How well do first-principles methods describe rock-salt ZnO (Fm-3m)?

### Lattice constant a
| source | value | notes |
|---|---|---|
| PBE+D3(BJ) | 4.294 Å | calculated |
| DFT (LDA) | 4.217 Å | calculated |
| DFT-r2SCAN | 4.278 Å | calculated |
| DFT-HSE06 | 4.274 Å | calculated |
| DFT-PBE | 4.338 Å | calculated |
| DFT-PBEsol | 4.274 Å | calculated |
| rev-vdW-DF2 | 4.307 Å | calculated |
| r2SCAN+D3(BJ) | 4.251 Å | calculated |
| experiment | 4.28 Å | rock salt, high-pressure allotrope |
| experiment | 4.275 Å | rocksalt, high-pressure phase, zero-pressure cell, X-ray diffraction |
| experiment | 4.27 Å | rock salt, 298 K, high-pressure phase, extrapolated to zero pressure, high-pressure X-ray diffraction |

### Bulk modulus
| source | value | notes |
|---|---|---|
| vdW-DF3-opt2 | 180.2 GPa | calculated |
| DFT-r2SCAN | 193 GPa | calculated |
| PET-OMAD-S (machine-learned potential) | 171.8 GPa | calculated |
| SevenNet-l3i5+D3(BJ) (machine-learned potential) | 179.2 GPa | calculated |
| DFT-PBEsol | 187.7 GPa | calculated |
| PET-MAD-S 1.6 (machine-learned potential) | 178 GPa | calculated |
| SevenNet-l3i5 (machine-learned potential) | 171.6 GPa | calculated |
| PBE+U | 169 GPa | calculated |
| DFT (LDA) | 209.1 GPa | calculated |
| r2SCAN+rVV10 | 199 GPa | calculated |
| PBE+D3(BJ) | 178.2 GPa | calculated |
| PBEsol+D3(BJ) | 199.6 GPa | calculated |
| DFT-PBE | 165.6 GPa | calculated |
| MACE-MPA-0 (machine-learned potential) | 182.6 GPa | calculated |
| experiment | 202.5 GPa | powder, 300 K, high-pressure X-ray diffraction |
| experiment | 194 GPa | powder, 300 K, high-pressure X-ray diffraction |
| experiment | 191 GPa | powder, 300 K, X-ray P-V-T Birch-Murnaghan fit |

### Density
| source | value | notes |
|---|---|---|
| r2SCAN+U | 6.96 g/cm³ | calculated |
| r2SCANh | 7.01 g/cm³ | calculated |
| PBE0 | 6.93 g/cm³ | calculated |
| DFT-PBE | 6.62 g/cm³ | calculated |
| r2SCAN+rVV10 | 7.02 g/cm³ | calculated |
| DFT-HSE06 | 6.92 g/cm³ | calculated |
| DFT-PBEsol | 6.923 g/cm³ | calculated |
| rev-vdW-DF2 | 6.764 g/cm³ | calculated |
| DFT (LDA) | 7.165 g/cm³ | calculated |
| B3LYP | 6.7 g/cm³ | calculated |
| PBE+D3(BJ) | 6.827 g/cm³ | calculated |
| DFT-r2SCAN | 6.955 g/cm³ | calculated |
| r2SCAN+D3(BJ) | 7.034 g/cm³ | calculated |
| experiment | 6.91 g/cm³ | rock salt |